Simulation summary

Compound; Symmetry; Method; Cell volume per atom [Å3/atom]; experiment
RhTiAs; F-43m; MACE-MPA-0 (machine-learned potential); 17.3; RhTiAs (Pnma): volume 14.88 Å³/atom (diffraction)
In4GeO8; C2/m; DFT (PBEsol); 13.3; -
NbCo; P4/mmm; hybrid DFT (HSE06); 13.6; -
Sc2GaN3; P21/m; DFT (PBEsol); 10.6; -